Computed values

Ba2CoTaO6 (C2/m) was studied in r2SCAN+U, where its mass per unit volume equals 7.36 g/cc and its ΔE vs. competing phases equals 37 meV/atom.

Er₂CoGe₂ (C2/m) was studied in r²SCAN, where its cell volume per atom equals 19 A^3/atom.

NaBa₂BrF₄ (P4/mmm) was studied in GGA-PBE, where its mass per unit volume equals 4.02 g/cc, its ΔE vs. competing phases equals 139 meV/atom and its cohesion energy equals 4.54 eV per atom.

Within r²SCAN, TiFeCo₂P₂ (I4̄2d) is found to have a total magnetic moment per atom of 0.7 μB per atom.

RbNbO₃ (P4bm) was studied in r2SCAN+rVV10, where its cell volume per atom equals 14 A^3/atom. In the lab, RbNbO3 (P-1) shows a volume of 17.24 Å³/atom (diffraction).

Within r²SCAN, As8P8Te4 (P-1) is found to have a mass per unit volume of 3.96 g/cc and a cohesion energy of 2.94 eV per atom.

LiSc₄Sn₃ (P3̄1m) was studied in GGA-PBE, where its total magnetic moment per atom equals 0.0 μB per atom.

(SeCl3)(ClO4) (P-3) was studied in r2SCAN+D4, where its mass per unit volume equals 2.56 g/cc and its ΔE vs. competing phases equals 200 meV/atom.

Within GGA-PBE, Ba₂TaO₃N (P4/nmm) is found to have a total magnetic moment per atom of 0.0 μB per atom.

LiSrAlF₆ (F4̄3m) was studied in GGA-PBE, where its mass per unit volume equals 3.45 g/cc, its ΔE vs. competing phases equals 49 meV/atom and its cohesion energy equals 5.04 eV per atom. In the lab, LiSrAlF6 (trigonal, P-31c) shows a density of 3.45 g/cm³ (300 K).

K₂PtSe₂ (Immm) was studied in rev-vdW-DF2, where its total magnetic moment per atom equals 0.0 μB per atom.

Within r2SCAN+rVV10, GeSbI2 (P-3m1) is found to have a formation enthalpy of -0.2 eV per atom.

ordered Rb₀.₅Na₀.₅InTe₂ (P4/nbm) was studied in r²SCAN, where its formation enthalpy equals -0.8 eV per atom.

Within r2SCAN+rVV10, Sr5Cu2F12 (C2/m) is found to have a cell volume per atom of 16 A^3/atom.

anti-K2NiF4-type Sr₄P₂O was studied in G₀W₀@r2SCAN, where its calculated minimum direct gap minus fundamental gap from G0W0, excluding exciton binding equals 0.07 eV.

Within derived from G₀W₀@HSE06, Rb₂Ge₂O₃ (I2₁3) is found to have a G0W0 correction to the HSE06 band gap of 1.24 eV.